With revTPSS, we obtain for B1 rubidium fluoride a ΔE$_f$ of -2.61 eV atom⁻¹. Measurements on RbF (Fm-3m) find a formation enthalpy of -131.9 kcal/mol (298 K). With LAK, we obtain for bcc elemental barium a mean atomic volume of 68.6 Å^3/atom. As measured, it has a volume of 62.50 Å³/atom (5 K, diffraction). With vdW-DF2, we obtain for nickel (space group Fm$\bar{3}$m) a lattice constant a of 3.614 Å. As measured, it has a = 3.524 Å (fcc). Calculations on scheelite-type calcium molybdenum oxide (space group I4$_1$/a) with PBE+U (remark: the highest of several in any direction) yield a LO phonon frequency at Γ of 884 cm⁻¹. Calculations on Cu3Au-type PdAu$_3$ with DFT-LDA yield a mean atomic volume of 15.9 Å^3/atom. With r2SCAN, harmonic, we obtain for trigonal dilithium hexafluorozirconate (remark: without LO-TO splitting) a highest-frequency Γ mode without LO–TO splitting of 579 cm⁻¹. With r2SCAN-L, we obtain for orthorhombic palladium disulfide a ΔE$_f$ of -0.33 eV atom⁻¹. Experiment gives PdS2 (Pbca) a formation enthalpy of -78 kJ/mol (give or take 0.044, at 298 K). With HSEsol, we obtain for Nd2Zr2O7 (space group Fd-3m) (remark: 4f levels left out) a calculated min. direct gap of 5.13 eV. With r2SCAN meta-GGA, we obtain for Heusler Co$_2$MnSi (space group Fm$\bar{3}$m) a ΔE$_f$ of -0.49 eV atom⁻¹. In the lab, it shows a formation enthalpy of -169.6 kJ/mol, or -0.4394 eV/atom (powder, 298 K, high-temperature direct synthesis calorimetry). Calculations on RbBi2 (space group Fd-3m) with DFT-LDA yield a ΔE$_f$ of -0.36 eV atom⁻¹. Calculations on FeSi-type chromium monosilicide with OFR2 yield a site-resolved spin magnetic moment of Cr of 0.83 μB. Calculations on argyrodite-type Ag$_7$AsS$_6$ with SCAN yield a mean atomic volume of 20.5 Å^3/atom. In experiments on it, the volume is 20.52 Å³/atom (diffraction). Calculations on calcite-type nickelous carbonate with revPBE yield a lattice constant a of 4.673 Å and a c-axis length of 15.151 Å. In experiments on NiCO3 (R-3c), a = 4.608, c = 14.805 Å (calcite type). With r2SCAN+D3, we obtain for olivine-type Tm$_2$ZnS$_4$ a lattice constant a of 13.236 Å, a b lattice parameter of 7.710 Å and a c-axis length of 6.231 Å. As measured, Tm2ZnS4 (Pnma) has a = 13.308, b = 7.769, c = 6.285 Å (diffraction, on the paper's own axes). With HSE06, corrected for spin-orbit coupling, we obtain for trigonal trimagnesium dibismuthide a ΔE$_f$ of -0.29 eV atom⁻¹. In experiments on it, the formation enthalpy is -36.5 kcal/mol. Calculations on iron thiophosphate (space group C2/m) (geometry from r2SCAN plus rVV10 nonlocal correlation) with TASK yield a calculated min. direct gap of 0.60 eV. Calculations on RbY(TeO$_3$)$_2$ (space group Pnma) with revPBE+D3 yield a ΔE$_f$ of -1.86 eV atom⁻¹. Calculations on AlB2-type uranium diboride with GGA-PBE yield a mean atomic volume of 11.0 Å^3/atom. In experiments on UB2 (P6/mmm), the volume is 11.28 Å³/atom (diffraction). With r2SCAN meta-GGA, we obtain for A15 triniobium germanide (space group Pm$\bar{3}$n) a mean atomic volume of 17.0 Å^3/atom. In experiments on it, the volume is 17.25 Å³/atom (diffraction). With HSE06+D3, we obtain for Ba$_2$GdInTe$_5$ (space group Cmc2$_1$) a ΔE$_f$ of -1.55 eV atom⁻¹. Calculations on awaruite (FeNi$_3$) with r2SCAN meta-GGA yield a cohesion energy of 4.79 eV atom⁻¹. With r2SCAN with independent particles and HSE06's gap, where absorption reaches 1 per μm, we obtain for chalcopyrite AgFeSe$_2$ (r2SCAN-optimized structure) (remark: by direct transitions alone, 0.14 eV above the indirect gap) a calculated optical bandgap of 1.82 eV. Measurements on AgFeSe2 (I-42d) find a band gap of 0.23 eV (chalcopyrite). Calculations on rock-salt NaBr (space group Fm-3m) with r2SCAN meta-GGA yield a ΔE$_f$ of -1.82 eV atom⁻¹. Experiment gives it a formation enthalpy of -361 kJ/mol (compiled standard enthalpy). Calculations on pseudo-hollandite TlCr$_5$Se$_8$ with GGA-PBE yield a ΔE$_f$ of -0.54 eV atom⁻¹.